According to revPBE, δ-TaN (Fm-3m) (remark: doubtful) has a density of electronic states g(E) within roughly 0.2 eV on either side of the Fermi level of 0.389 states/eV per atom.
According to DFT (PBE), rutile germanium oxide has a volume of 10.0 A^3/atom. Experiment gives GeO2 (P42/mnm) a volume of 9.20 Å³/atom (diffraction).
At the DFT (PBE) level, cubic Co3Te4 (Fd-3m) (+3% biaxial strain in the (001) plane, other dimensions held) (remark: doubtful) shows an E_strained − E_unstrained of 19.79 meV atom⁻¹.
At the DFT (PBE) level, orthorhombic NbCrN2 (Pmm2) (+1.2% uniaxial strain along [001]) shows a density of electronic states g(E) within roughly 0.2 eV on either side of the Fermi level of 0.488 states/eV per atom, a mean magnitude of the group velocity on the Fermi surface of 2.530 10⁵ m/s, an E_strained − E_unstrained of 2.425 meV atom⁻¹ and a uniaxial stress (tension positive) of 6.430 GPa.